Calculated properties

formula; symmetry; case; theory; V/N [A^3/atom]; experiment
Li4CoZnIn2; R3m; -; MACE-MPA-0 (machine-learned potential); 16.1; -
marcasite-type ruthenium diantimonide; Pnnm; under biaxial strain of -1.2% in the (001) plane; PET-MAD-S 1.6+D3(BJ) (machine-learned potential); 20.8; unstrained RuSb2 (Pnnm): volume = 21.05 Å³/atom (diffraction)